First-principles data

CoS2 (Pa-3)
functional: r²SCAN, at 300 K with vibrations
average volume per atom: 14.2 Å³ per atom
experiment: volume = 14.16 Å³/atom (295 K, diffraction)